Co2NiSi6 (I4/mmm), -1% uniaxial strain along [110] by GFN1-xTB (tight binding) → average volume per atom 14 Å³ per atom
PbPd5Ge (R3m, rhombohedral) by DFT (PBEsol) → average volume per atom 17 Å³ per atom
TaNbN2 (P-6m2), +3.6% uniaxial strain along [1-100] by DFT (PBE) → average volume per atom 11 Å³ per atom
Ga6Fe2Cr4Sm (Immm, orthorhombic) by DFT (PBE) → average volume per atom 15 Å³ per atom
InAsAl2N4 (P-42m) by DFT-LDA → average volume per atom 12 Å³ per atom
LuGa3O6 (Cm) by DFT (PBEsol) (remark: doubtful: it relaxed to a cell whose proportions differ from the given one's by over 8%) → average volume per atom 12 Å³ per atom
rock-salt gallium(III) nitride by WC → average volume per atom 10 Å³ per atom; vs experiment: GaN (P63mc): volume = 11.52 Å³/atom (diffraction)
MoW2Si6 (C2/m, monoclinic), +1.2% uniaxial strain along [001] by SevenNet-l3i5 (machine-learned potential) → average volume per atom 14 Å³ per atom
Pr2MnTiO6 (Fm-3m) by DFT (PBEsol) (remark: not the ground state) → average volume per atom 11 Å³ per atom
CsCl-type ScMg, -2% uniaxial strain along [110] by r²SCAN+rVV10 → average volume per atom 23 Å³ per atom
AlScLuLaO6 (R3, rhombohedral) by DFT (r2SCAN) → average volume per atom 13 Å³ per atom
Ga2InYO6 (P-3m1, trigonal), +3% biaxial strain in the (0001) plane by DFT (PBEsol) → average volume per atom 12 Å³ per atom
10H-carborundum (P3m1, trigonal), +2.4% uniaxial strain along [1-100] by GFN1-xTB (tight binding) → average volume per atom 11 Å³ per atom; vs experiment: unstrained SiC (P3m1): volume = 10.34 Å³/atom (diffraction)
copper(I) gallium oxide (P3m1, trigonal), at 6 GPa by SevenNet-l3i5 (machine-learned potential) → average volume per atom 12 Å³ per atom; vs experiment: CuGaO2 (R-3m) at ambient pressure: volume = 11.32 Å³/atom (diffraction)
GeSc2S2Te2 (Cm, monoclinic), at 4 GPa by DFT (r2SCAN) → average volume per atom 24 Å³ per atom
Sc2Ti2Se7 (C2/m) by DFT (PBEsol) → average volume per atom 26 Å³ per atom
Sb4SeTe5 (Cm, monoclinic), at 1 GPa by rev-vdW-DF2 → average volume per atom 31 Å³ per atom
Cd2MgSe3 (Cmc2_1, orthorhombic) by DFT (r2SCAN) → average volume per atom 28 Å³ per atom
Ga2AlAs2Bi (I-4m2, tetragonal) by PET-MAD-S 1.6 (machine-learned potential) → average volume per atom 26 Å³ per atom
Mg2CaSb2 (P-3m1, trigonal) by DFT (r2SCAN) → average volume per atom 29 Å³ per atom; vs experiment: volume = 28.51 Å³/atom (diffraction)
PbGe3Si2N8 (Pm, monoclinic) by MACE-MPA-0 (machine-learned potential) → average volume per atom 13 Å³ per atom
Ir3VTi2 (P3m1, trigonal), at 6 GPa by DFT-LDA → average volume per atom 14 Å³ per atom
Sn2PbCaO6 (Pmm2, orthorhombic) by DFT (PBEsol) → average volume per atom 14 Å³ per atom
Ga2YSc2N5 (R3m, rhombohedral) by PET-OMat-S (machine-learned potential) → average volume per atom 11 Å³ per atom
Mo3Co (Immm, orthorhombic) by DFT (PBEsol) (remark: not the ground state) → average volume per atom 14 Å³ per atom
InCd2SbO2 (I4/mmm, tetragonal), at 2.5 GPa by DFT (PBEsol) → average volume per atom 18 Å³ per atom
Ag3Pt (Pm-3m, cubic), +0.75% biaxial strain in the (001) plane by SevenNet-l3i5 (machine-learned potential) → average volume per atom 17 Å³ per atom
ZnCdO2 (Cm, monoclinic) by WC → average volume per atom 14 Å³ per atom
PbAlRh4Zr2 (R-3m, rhombohedral) by rVV10 → average volume per atom 18 Å³ per atom
ZnMgO2 (P4/mmm, tetragonal), +1% biaxial strain in the (001) plane by DFT (PBE) → average volume per atom 10 Å³ per atom
V6PN2 (P-31c, trigonal) by PET-OMat-S (machine-learned potential) → average volume per atom 12 Å³ per atom
HgMn (Pm-3m, cubic) by DFT-LDA → average volume per atom 16 Å³ per atom; vs experiment: volume = 18.21 Å³/atom (diffraction)